Computed values

r2SCAN meta-GGA predicts that CoHf6Zn2 (P-62m) has a lattice constant a of 7.769 Å and a c lattice constant of 3.249 Å. r2SCAN meta-GGA predicts that 4H-SZn has a lattice constant a of 3.808 Å and a c lattice constant of 12.46 Å. Experiment gives it a = 3.82, c = 12.48 Å (4H). DFT (PBEsol) gives an atomically thin sheet of Hf3S5Se3Ti a lattice constant a of 7.169 Å, a b lattice parameter of 7.170 Å and a distance between the outermost atomic planes of 3.084 Å. r2SCAN meta-GGA gives wurtzite InAs (P63mc) a lattice constant a of 4.311 Å and a c lattice constant of 7.082 Å. In experiments on InAs (P63mc), a = 4.274 Å (wurtzite). r2SCAN meta-GGA predicts that AuPSr (P-6m2) has a lattice constant a of 4.303 Å and a c lattice constant of 4.350 Å. DFT (PBEsol) predicts that a (010) thin film of GeMn2Rh3 (roughly 13 angstroms thick, using the ordered phase's crystallographic axes) has a lattice constant a of 4.244 Å, a b lattice parameter of 5.987 Å, an avg. NN distance rNN of 2.526 Å and a distance between the outermost atomic planes of 10.78 Å. r2SCAN+D3(BJ) predicts that substitutional Sb on the Se site (Sb(Se)) in AgNbO7Se2 (Cmcm) (on 1 of 8 sublattice sites) has a lattice constant a of 10.80 Å, a b lattice parameter of 7.763 Å, a c lattice constant of 7.298 Å, an average distance from the dopant site to its 3 nearest neighbors of 1.994 Å and a volumetric strain based on volume per atom of 0.514 %. r2SCAN meta-GGA predicts that substitutional Ge on the Ga site (Ge(Ga)) (site 2 of 2) in Ga2N3Sc (Cmc2_1) (on 1 of 8 sublattice sites) has a lattice constant a of 3.283 Å, a b lattice parameter of 17.64 Å, a c lattice constant of 5.061 Å, an average distance from the dopant site to its 4 nearest neighbors of 1.888 Å and a volumetric strain based on volume per atom of -0.466 %. r2SCAN meta-GGA gives MoAl4 (I4/m) a lattice constant a of 6.557 Å, a c lattice constant of 3.507 Å, a theoretical density of 4.491 g cm⁻³, an avg. NN distance rNN of 2.663 Å and a minimum distance between any two atoms of 2.652 Å. When MoAl4 (Cm) is measured, the density is 4.287 g/cm³ (X-ray). r2SCAN meta-GGA predicts that Bi substituting for Pt in Rb2PtTe2 (C2/m) (1 in 7) has a lattice constant a of 9.230 Å, a b lattice parameter of 10.79 Å, a c lattice constant of 4.091 Å, an average distance from the dopant site to its 4 nearest neighbors of 3.092 Å and a volumetric strain based on volume per atom of 3.288 %. r2SCAN meta-GGA gives substitutional Au on the Ag site (Au(Ag)) in AgInSrZn2 (C2) (on 1 of 5 sublattice sites) a lattice constant a of 6.225 Å, a b lattice parameter of 11.67 Å, a c lattice constant of 4.392 Å, an average distance from the dopant site to its 5 nearest neighbors of 2.733 Å and a volumetric strain based on volume per atom of -0.239 %. DFT (PBEsol) gives CHf3N4Zr2 (I4mm) a lattice constant a of 3.214 Å, a c lattice constant of 22.75 Å, a theoretical density of 11.11 g cm⁻³, an avg. NN distance rNN of 2.249 Å and a minimum distance between any two atoms of 2.234 Å. r2SCAN meta-GGA predicts that PdRh2Ru (R-3m) has a lattice constant a of 2.697 Å, a c lattice constant of 26.57 Å, a theoretical density of 12.30 g cm⁻³, an avg. NN distance rNN of 2.652 Å and a minimum distance between any two atoms of 2.637 Å. r2SCAN meta-GGA predicts that substitutional In on the Ge site (In(Ge)) in Ge4N8SiSn (I-4) (on 1 of 8 sublattice sites) has a lattice constant a of 6.951 Å, a c lattice constant of 6.931 Å, an average distance from the dopant site to its 4 nearest neighbors of 2.103 Å and a volumetric strain based on volume per atom of 3.175 %. r2SCAN meta-GGA predicts that CsI2Li (P4/nmm) has a lattice constant a of 5.622 Å and a c lattice constant of 10.65 Å. r2SCAN meta-GGA predicts that substitutional Y on the Ca site (Y(Ca)) in perovskite CaH3Rb (dopant: Y, 25%) has a lattice constant a of 4.498 Å, an average distance from the dopant site to its 6 nearest neighbors of 2.199 Å and a volumetric strain based on volume per atom of -1.120 %. r2SCAN meta-GGA predicts that substitutional Bi on the Ag site (Bi(Ag)) in chalcopyrite AgGaS2 (I-42d) (dopant: Bi, 12.5%) has a lattice constant a of 5.849 Å, a c lattice constant of 10.27 Å and a volumetric strain based on volume per atom of 1.996 %. r2SCAN meta-GGA gives Ge3Si5 (P2/m) a lattice constant a of 6.761 Å, a b lattice parameter of 3.906 Å and a c lattice constant of 12.94 Å. r2SCAN meta-GGA gives CoMg2Zn3 (R-3m) a lattice constant a of 5.021 Å and a c lattice constant of 12.22 Å. r2SCAN meta-GGA predicts that substitutional In on the Sn site (In(Sn)) (site 2 of 6) in GeSi2Sn3 (Cm) (on 1 of 18 sublattice sites) has a lattice constant a of 14.11 Å, a b lattice parameter of 4.283 Å, a c lattice constant of 12.11 Å, an average distance from the dopant site to its 4 nearest neighbors of 2.618 Å and a volumetric strain based on volume per atom of -0.018 %. DFT (PBEsol) gives Fe substituting for Co (site 4 of 4) in CoCu (P3m1) (6.25% Fe) a lattice constant a of 2.481 Å, a c lattice constant of 16.31 Å, an average distance from the dopant site to its 12 nearest neighbors of 2.470 Å and a volumetric strain based on volume per atom of 0.118 %. r2SCAN meta-GGA predicts that substitutional Sc on the Y site (Sc(Y)) in La3Sb4Y (Cmmm) (on 1 of 4 sublattice sites) has a lattice constant a of 9.130 Å, a b lattice parameter of 12.92 Å, a c lattice constant of 4.572 Å, an average distance from the dopant site to its 6 nearest neighbors of 3.101 Å and a volumetric strain based on volume per atom of -0.805 %. r2SCAN+D3(BJ) predicts that LiScI4 (C2/m) has a lattice constant a of 15.43 Å, a b lattice parameter of 4.159 Å and a c lattice constant of 7.222 Å. r2SCAN meta-GGA gives Ag2CdGeSeTe3 (Ama2) a lattice constant a of 8.910 Å, a b lattice parameter of 8.776 Å, a c lattice constant of 12.59 Å, a theoretical density of 5.820 g cm⁻³, an avg. NN distance rNN of 2.603 Å and an average distance d_avg from Se to the 4 nearest atoms of 2.622 Å. r2SCAN meta-GGA gives substitutional vanadium on the Ti site in epsilon-NTi2 (dopant: V, 25%) a lattice constant a of 4.868 Å, a c lattice constant of 2.987 Å, an average distance from the dopant site to its 3 nearest neighbors of 1.998 Å and a volumetric strain based on volume per atom of -3.865 %. r2SCAN meta-GGA predicts that W2Mo3 (I4/mmm) has a lattice constant a of 3.157 Å, a c lattice constant of 15.79 Å, a theoretical density of 13.83 g cm⁻³, an avg. NN distance rNN of 2.734 Å and a minimum distance between any two atoms of 2.733 Å. r2SCAN meta-GGA predicts that substitutional Au on the Pd site (Au(Pd)) (site 1 of 3) in Ba4CuPd3 (Pmm2) (on 1 of 12 sublattice sites) has a lattice constant a of 4.466 Å, a b lattice parameter of 4.680 Å, a c lattice constant of 12.00 Å, an average distance from the dopant site to its 2 nearest neighbors of 2.930 Å and a volumetric strain based on volume per atom of 0.687 %. r2SCAN meta-GGA gives substitutional Ag on the Ti site (Ag(Ti)) in Mo3Si3Ti2 (C2/c) (on 1 of 8 sublattice sites) a lattice constant a of 10.91 Å, a b lattice parameter of 9.682 Å, a c lattice constant of 4.948 Å, an average distance from the dopant site to its 15 nearest neighbors of 2.921 Å and a volumetric strain based on volume per atom of 0.345 %. r2SCAN meta-GGA gives substitutional Zn on the Cd site (Zn(Cd)) in CdHg2MgSe4 (I-42m) (on 1 of 4 sublattice sites) a lattice constant a of 6.098 Å, a c lattice constant of 12.09 Å, an average distance from the dopant site to its 4 nearest neighbors of 2.481 Å and a volumetric strain based on volume per atom of -1.460 %. r2SCAN meta-GGA predicts that substitutional Cu on the Zn site (Cu(Zn)) (site 1 of 3) in Ni3TiZn2 (P-3m1) (on 1 of 12 sublattice sites) has a lattice constant a of 4.084 Å, a c lattice constant of 9.979 Å, an average distance from the dopant site to its 8 nearest neighbors of 2.522 Å and a volumetric strain based on volume per atom of -0.370 %. r2SCAN meta-GGA predicts that Ag2HgSnSe4 (Pmn21) has a lattice constant a of 8.459 Å, a b lattice parameter of 7.506 Å and a c lattice constant of 7.105 Å. In experiments on Ag2HgSnSe4 (Pmn21), a = 8.461, b = 7.34, c = 6.99 Å (diffraction, on the paper's own axes). r2SCAN meta-GGA gives Ga substituting for In (site 2 of 2) in KInBr3 (P-3) (1 in 8) a lattice constant a of 8.599 Å, a c lattice constant of 10.77 Å, an average distance from the dopant site to its 4 nearest neighbors of 2.470 Å and a volumetric strain based on volume per atom of -0.827 %.